At the MACE-MPA-0 (machine-learned potential) level, Lu2TaAsO8 (space group Cm) shows an energy of formation of -2.85 eV/atom. At the DFT (PBEsol) level, a (001)-oriented surface of TaNb2CN2 (space group Immm) (9.4 Å thick film) shows a surface energy of 1.99 J/m2. According to DFT (PBEsol), TaNb2AsP2 (space group Cm) has a density of 8.690 g/cm³, a mean distance to the nearest neighbour of 2.526 Å, a lattice constant a of 11.86 Å, a lattice constant b of 3.353 Å, a lattice constant c of 10.09 Å and a β of the conventional cell of 106.4 °. At the r2SCAN meta-GGA level, ordered BaTe0.5S2.5 (space group Cmm2) shows a highest zone-centre vibration of the computed cell of 443.3 cm⁻¹. At the DFT (PBE) level, the (11-20) surface of Ba2OS (space group P3m1) (9.2 Å film) shows a surface energy of 0.17 J/m2. At the r²SCAN+rVV10 level, a Ge-on-Si substitution (Ge_Si) in Ir2ZnSi2 (space group P-3m1) (25% Ge doping) shows a density of states within about 0.4 eV of the Fermi level of 0.313 states/eV per atom. At the DFT (PBE) level, a Pb-on-Bi substitution (Pb_Bi) in a sheet of BiOBr (1 out of 8) shows a calculated widest gap near the Fermi level of 1.937 eV and a calculated gap between filled and empty levels of 0.129 eV. At the rSCAN level, ordered TaNbMo0.5W0.5P3 (space group Amm2) shows a density of states within about 0.4 eV of the Fermi level of 0.336 states/eV per atom. According to MEAM (force field), a (010)-oriented surface of PtNi2 (space group P2_1/m) (4.0 Å thick film) has a surface energy of 1.87 J/m2. At the DFT (PBEsol) level, PtPdSi2 (space group Pmc2_1) shows a lattice constant a of 3.547 Å, a lattice constant b of 5.986 Å and a lattice constant c of 5.541 Å. At the rigid-ion Morse (force field) level, ordered Sn0.25Ge0.25Si0.5O2 (space group P1) shows a shear modulus (Hill average) of 18.65 GPa, a Young's modulus (Hill average) of 16.35 GPa, a highest zone-centre vibration of the computed cell of 1062 cm⁻¹, a Poisson's ratio (Hill average) of -0.561, a longitudinal speed of sound in a polycrystal of 2.966 km/s and a transverse speed of sound in a polycrystal of 2.445 km/s. According to PET-OMat-S (machine-learned potential), ordered V3Sn0.25Ge0.25Si0.5 (space group Fm-3) has a shear modulus (Hill average) of 54.01 GPa, a Young's modulus (Hill average) of 145.9 GPa, a highest zone-centre vibration of the computed cell of 326.9 cm⁻¹, an energy of mixing from V6GeSi and V6SnSi in the Pm-3 structure of -4.631 meV/atom, a Poisson's ratio (Hill average) of 0.351 and a longitudinal speed of sound in a polycrystal of 6.018 km/s. According to LAK, a (010)-oriented surface of alpha-SnS (space group Pnma) (8.0 Å thick film) has an electron affinity of 3.81 eV. When SnS (Pnma) is measured, the electron affinity is 3.65 eV (single crystal, 300 K, XPS and IPES). According to DFT (PBE), a (111) slab of MnNi3 (approximately 8 Å thick) has a work function of 4.80 eV. At the PW91 level, Cu (space group Fm-3m) shows a volume of 11.8 Å³/atom. Experiment gives it a volume of 11.83 Å³/atom (diffraction). According to DFT (PBEsol), Si6C4SnGe (space group P1) has a density of 4.176 g/cm³, a mean distance to the nearest neighbour of 1.999 Å, a lattice constant a of 3.155 Å, a lattice constant b of 5.655 Å, a lattice constant c of 9.224 Å and a mean distance from Ge to its 4 nearest neighbours of 2.369 Å. According to DFT (PBEsol), a (001)-oriented surface of VO2 (space group Pnma) (16.8 Å thick film) has a largest spin moment on one atom of 1.123 μB. At the r²SCAN+D3(BJ) level, an isolated sheet of HfSn2SSe5 (space group Cm) (number of layers: 2) shows a mean distance to the nearest neighbour of 2.650 Å, a height between the outermost atoms of 9.459 Å and a mean spacing of the layers of 6.236 Å. At the PBE+D3 level, Ca8P2SbAsI4 (space group P-1) (remark: doubtful: it includes the strain energy of another functional's geometry) shows an energy of formation of -1.51 eV/atom. At the PBE+D3(BJ) level, WS3 (space group P4/ncc) shows a lattice constant a of 5.819 Å, a lattice constant c of 11.05 Å, a density of 4.969 g/cm³, a mean distance to the nearest neighbour of 2.200 Å and a mean spacing of the layers of 5.527 Å. At the DFT (PBEsol) level, a neutral Mg self-interstitial (Mg_i) in Mg4HfN4 (space group P-43m) (36-atom supercell, elemental reference states) (remark: doubtful) shows a defect formation energy of -1.28 eV. According to DFT (PBEsol), a (110)-oriented surface of BeCo2Si (space group Fm-3m) (5.6 Å thick film) has a mean distance to the nearest neighbour of 2.271 Å, a distance between the film's outermost nuclei of 3.890 Å and a shortest distance between two atoms of 2.245 Å. At the DFT (PBE) level, a (110)-oriented surface of PbSnO3 (space group Cmcm) (12.4 Å thick film) shows an electron affinity of 3.62 eV. According to DFT (PBEsol), AgRh3 (space group Pm-3m) has a Poisson's ratio (Hill average) of 0.318, a longitudinal speed of sound in a polycrystal of 5.495 km/s, a transverse speed of sound in a polycrystal of 2.838 km/s and an elastic Debye temperature of 390.4 K. At the MACE-MPA-0 (machine-learned potential) level, wurtzite InN shows an elastic constant C44 of 49.40 GPa, a Poisson's ratio (Hill average) of 0.300, a longitudinal speed of sound in a polycrystal of 5.247 km/s, a transverse speed of sound in a polycrystal of 2.806 km/s and an elastic Debye temperature of 369.0 K. Measurements on it find a Debye temperature of 660 K (wurtzite, calorimetric, calorimetry). Measurements on InN (P63mc) find a C44 of 55 GPa (film, grazing-incidence inelastic x-ray scattering). According to r2SCAN meta-GGA, Zn2C (space group P4_2/mnm) has an energy of formation of 0.55 eV/atom. At the rev-vdW-DF2 level, PdNb2S6 (space group C2/m) shows a mean spacing of the layers of 5.840 Å. According to PBE+D3, the (0001) surface of α-quartz SiO2 (space group P3121) (7.4 Å film) has an ionization energy of 8.54 eV. In the lab, SiO2 (amorphous) shows an ionisation energy of 9.4 eV. According to DFT (PBEsol), a (110)-oriented surface of hieratite (K2SiF6) (5.7 Å thick film) has an ionization energy of 8.26 eV. At the DFT-LDA level, an isolated sheet of WSeTe (space group P-3m1) (number of layers: 2) (remark: doubtful) shows a hole mass (harmonic mean over directions) of 1.318 m_e. At the HSE06@PBE level, a (100)-oriented surface of ordered In0.5Ga0.5Se0.5Te0.5 (space group C2) (4.2 Å thick film) shows an electron affinity of 3.76 eV. At the PBE0@PBE level, NaCl-type AgI shows a calculated band gap of 2.24 eV. As measured, AgI (cubic) has a band gap of 2.8 eV.